Simulation summary

When SnPbBeSe3 (P3m1, no. 156) is calculated with GGA-PBEsol, the average volume per atom is 24.8 Å3/atom.

We ran GGA-PBEsol on fluorite cadmium difluoride (Fm-3m, no. 225) and found that its directional harmonic mean hole mass ⟨1/mh*⟩⁻¹ is 2.740 mₑ, its Voigt–Reuss–Hill shear modulus is 31.68 GPa, its E_Hill is 86.68 GPa, its elastic constant C11 is 181.8 GPa, its elastic constant C12 is 73.52 GPa and its elastic constant C44 is 21.78 GPa. Experiment gives it a shear modulus of 33 GPa, a C11 of 184 GPa (fluorite, single crystal, 295 K), a C12 of 67 GPa (cubic) and a C44 of 21.75 GPa (fluorite, single crystal, 300 K, ultrasonic).

We ran GGA-PBEsol on AlRu2W (Fm-3m, no. 225) and found that its mean Fermi speed is 2.443 10⁵ m/s, its Voigt–Reuss–Hill shear modulus is 58.02 GPa, its E_Hill is 162.8 GPa, its elastic constant C11 is 300.7 GPa, its elastic constant C12 is 269.4 GPa and its elastic constant C44 is 127.8 GPa.

We ran GGA-PBEsol on InTi2C MAX phase (+1% biaxial strain parallel to (0001)) and found that its average volume per atom is 14.9 Å3/atom.

We ran GGA-PBEsol on LuAsO3 (R-3c, no. 167) (remark: doubtful: the cell is unstable against strain in DFT) and found that its elastic constant C11 is 155.9 GPa, its elastic constant C12 is 243.0 GPa, its elastic constant C13 is 85.57 GPa, its elastic constant C33 is 115.9 GPa and its elastic constant C44 is 35.44 GPa.

When ordered AlAs0.5P0.5 (P-4m2, no. 115) is calculated with GW (G0W0 from PBE), the calculated energy gap is 1.83 eV.

When AlRuTi2 (P4/mmm, no. 123) is calculated with GGA-PBE, the DOS within ~0.2 eV of EF is 0.963 states/eV per atom and the mean Fermi speed is 2.244 10⁵ m/s.

We ran GGA-PBEsol on GaYN2 (P-4m2, no. 115) and found that its average volume per atom is 14.4 Å3/atom.

We ran RPBE on B2 RhAl (Pm-3m) and found that its average volume per atom is 13.8 Å3/atom.

We ran GGA-PBE on ordered Rb0.5K0.5MgF3 (Fm-3m, no. 225) and found that its Debye temperature from elastic constants is 479.4 K.

We ran r²SCAN on Hg2S (Pn-3m, no. 224) (remark: doubtful) and found that its DOS within ~0.2 eV of EF is 0.700 states/eV per atom.

When indium monoantimonide (F-43m, no. 216) (at the lattice parameters of GaSb) is calculated with PET-OMAD-S (machine-learned potential) (remark: without LO-TO splitting), the highest optical phonon frequency at Γ is 225 1/cm. In experiments on unstrained InSb (zinc blende, F-43m), the highest zone-centre phonon is 180 cm⁻¹ (Raman spectroscopy).

When NbWC2 (P-6m2, no. 187) (at the lattice parameters of TaNbC2) is calculated with r²SCAN, the phonon-limited basal-plane resistivity at 300 K is 27.06 μΩ-cm, the phonon contribution to the c-axis resistivity at 300 K is 145.6 μΩ-cm, the λep is 0.618 and the electronic mean free path at T = 300 K is 3.299 nm.

When Nb2ZrC3 (P-3m1, no. 164) is calculated with r²SCAN, the average volume per atom is 11.8 Å3/atom.

When AlMoTaTi (P4mm, no. 99) is calculated with r²SCAN, the ΔHf is -0.31 eV atom⁻¹.

We ran GGA-PBE on delta-titanium(II) hydride (+1% biaxial strain parallel to (001)) and found that its in-plane ρ0 × λ (⊥ c) is 12.36 10⁻¹⁶ Ω m², its ρ0λ along c is 13.33 10⁻¹⁶ Ω m², its energy relative to the unstrained structure is -0.742 meV atom⁻¹ and its average in-plane stress (tensile positive) is -0.951 GPa.

We ran SevenNet-0 (machine-learned potential) on AlNiRuTa (P4mm, no. 99) (remark: doubtful: it relaxed to a cell whose proportions differ from the given one's by over 8%) and found that its lowest optical-branch frequency at the BZ center (negative for an imaginary mode) is 94.77 1/cm.

We ran GGA-PBE on Mo2Ti (I4/mmm, no. 139) and found that its in-plane ρ0 × λ (⊥ c) is 6.154 10⁻¹⁶ Ω m².

We ran LAK on Zn3NSb (Pm-3m, no. 221) and found that its average volume per atom is 15.9 Å3/atom.

We ran CHGNet 0.3.0 (machine-learned potential) on lithium borocarbide (P6_3/mmc, no. 194) (uniaxially strained by +1% along [1-100]) and found that its energy relative to the unstrained structure is 0.820 meV atom⁻¹ and its σ (uniaxial, tension positive) is 3.269 GPa.

When hcp elemental cadmium is calculated with r²SCAN, the average volume per atom is 21.8 Å3/atom. In the lab, Cd (P63/mmc) shows a volume of 21.59 Å³/atom (diffraction).

When InAlZnSe4 (I-4, no. 82) is calculated with GGA-PBEsol, the ΔHf is -0.68 eV atom⁻¹.

We ran GW (G0W0 from PBE) on BeHgS2 (R3m) and found that its calculated energy gap is 1.69 eV.

We ran r²SCAN on NbTa2N3 (R32, no. 155) and found that its ΔHf is -1.36 eV atom⁻¹.

We ran GGA-PBEsol on AlBNAs (R3m) (remark: without LO-TO splitting) and found that its highest optical phonon frequency at Γ is 866 1/cm.

We ran GGA-PBE on zinc-blende boron monoarsenide (+1.6% biaxial strain parallel to (111)) and found that its directional harmonic mean hole mass ⟨1/mh*⟩⁻¹ is 0.232 mₑ.

When AlLi2Ti (Fm-3m, no. 225) is calculated with GGA-PBEsol, the ΔHf is 0.09 eV atom⁻¹.

When BeMoO4 (I-4) is calculated with GGA-PBEsol, the elastic constant C33 is 105.9 GPa, the elastic constant C44 is 36.30 GPa, the VRH Poisson's ratio is 0.350, the vL (polycrystal) is 7.046 km s⁻¹, the transverse wave speed cT in a polycrystalline solid is 3.383 km s⁻¹ and the Debye temperature from elastic constants is 419.3 K.

When LaScO3 (P-6m2) (on the lattice of LaLuO3) is calculated with HSE03, the calculated energy gap is 2.63 eV. Experiment gives unstrained LaScO3 (Pnma) a band gap of 6.0 eV (onset of optical conductivity).

We ran PBE0@PBE on SrAlSiH (P3m1) (-1.5% biaxial strain in the (0001) plane) and found that its calculated energy gap is 1.71 eV. Experiment gives unstrained SrAlSiH (P3m1) an optical gap of 0.63 eV (at an unstated temperature, by optical absorption).

When fluorite-type NbH2 (Fm-3m) is calculated with r²SCAN, the bulk resistivity at room temperature is 13.2 μΩ-cm.

When HfSiS4 (I4_1/amd, no. 141) is calculated with GGA-PBEsol, the static k value is 14.7.